Q: What does PBE+D4 give for the (100) surface of Ga4AlP5 (space group Imm2) (7.8 Å film) (remark: doubtful: it includes the strain energy of another functional's geometry)?
A: The surface energy σ is 1.11 J/m2.

Q: What does PET-OMAD-S (machine-learned potential) give for monoclinic ordered Mg0.2Cd0.4Zn0.4Te0.1S0.9 (space group #8) (closely spaced impurity pair) (remark: doubtful: the cells may differ in a second way, such as a distortion that only some of them made, so their differences needn't come from the stated change)?
A: The defect pairing energy (negative when pairing is favourable) is -0.943 eV.

Task: estimate the SevenNet-0 (machine-learned potential) result for the (1 1 0) surface of tetragonal Fe2NiRu (space group #123) (6.3 Å thick film).
Answer: surface energy σ 1.81 J/m2

Q: What does MACE-MPA-0+D3(BJ) (machine-learned potential) give for orthorhombic InS (space group Pnnm)?
A: The V/N is 23.4 Å^3/atom.
Experiment gives it a volume of 23.29 Å³/atom (diffraction).

Task: estimate the r2SCAN meta-GGA result for orthorhombic ordered Zn0.5Cd0.5Se0.5S0.25Te0.25 (space group #25).
Answer: mean bond length at the Zn site for 4-fold coordination 2.497 Å

Task: estimate the DFT (PBEsol) result for bcc Ta.
Answer: cell parameter a 3.281 Å, ρ_calc 17.02 g cm⁻³, nearest-neighbor distance averaged over all atoms 2.841 Å and shortest interatomic distance d_min 2.841 Å
In the lab, Ta (Im-3m) shows a = 3.303 Å (293 K, X-ray diffraction) and a density of 16.6 g/cm³ (cubic).

Q: What does DFT (PBEsol) give for the (1 1 0) surface of tetragonal Al2CuIr (space group #123) (10.5 Å thick film)?
A: The nearest-neighbor distance averaged over all atoms is 2.527 Å, the distance between the top and bottom atomic planes of the slab is 8.758 Å and the shortest interatomic distance d_min is 2.464 Å.

Q: What does PET-MAD-S 1.6 (machine-learned potential) give for a neutral vacant Se site (VSe) in stannite Cu2HgSe4Sn (space group #121) (32-atom supercell, elemental reference states)?
A: The formation energy E_f is 1.76 eV.

Q: What does DFT (PBEsol) give for the (10-10) surface of wurtzite CdSe (11.2 Å thick film)?
A: The surface energy σ is 0.31 J/m2.

Task: estimate the DFT (PBEsol) result for the (11-20) surface of rhombohedral AlBNSb (space group #160) (5.1 Å thick film).
Answer: nearest-neighbor distance averaged over all atoms 1.764 Å, distance between the top and bottom atomic planes of the slab 4.243 Å and shortest interatomic distance d_min 1.401 Å

Task: estimate the PW91 result for the (0 0 1) surface of tetragonal Ge2W (space group #139) (16.4 Å thick film).
Answer: vacuum work function 4.54 eV

Q: What does DFT-LDA give for the (010) surface of α-SnS (space group Pnma) (4.0 Å film)?
A: The conduction band minimum below the vacuum level is 4.16 eV.
Experimentally, SnS (Pnma) has an electron affinity of 3.65 eV (single crystal, 300 K, XPS and IPES).